Computed values

SrAg2GeS4 (I222) | AMSET without the carriers' screening of phonons (r²SCAN's bands fitted to HSE06's, with spin-orbit coupling) | Fröhlich scattering fraction for holes in the impurity-free crystal at 300 K 99 % | thermoelectric power factor (PF) anisotropy ratio, best/worst axis, with hole doping optimized for the best axis (AMSET, T = 300 K) 2.5 | maximum p-type power factor along the best axis at 300 K from AMSET 2.5 μW/(cm K²) | p-type conductivity at p = 10¹⁹ cm⁻³ and 300 K (AMSET) 40 S/cm | μp from AMSET at 300 K and 10¹⁹ holes/cm³ 25 cm2/V·s
wurtzite-derived ZnSiN2 | a learned potential, at 300 K with vibrations, on a structure that the potential relaxed and DFT didn't | volume at 300 K from a machine-learned potential including vibrational effects 10.34 A^3/atom
tetragonal GeS2 (I-42d) | PBEsol | compression modulus 21 GPa; vs experimental value: GeS2 (amorphous): bulk modulus = 13.5 GPa
EuGe2-type CaSi2 | vdW-DF-cx | average volume per atom 21.0 A^3/atom; vs experimental value: volume = 22.25 Å³/atom (diffraction)